{"compound": "MgMn2Se3", "space_group": "Cmcm", "system": "+3% biaxial strain in the (001) plane", "method": "BLYP", "largest spin moment on one atom [μB]": 4.150}
{"compound": "HfO2", "space_group": "P42/nmc", "method": "r2SCAN meta-GGA", "volume [Å³ per atom]": 11.1, "experimental value": "HfO2 (P21/c): volume 11.53 Å³/atom (diffraction)"}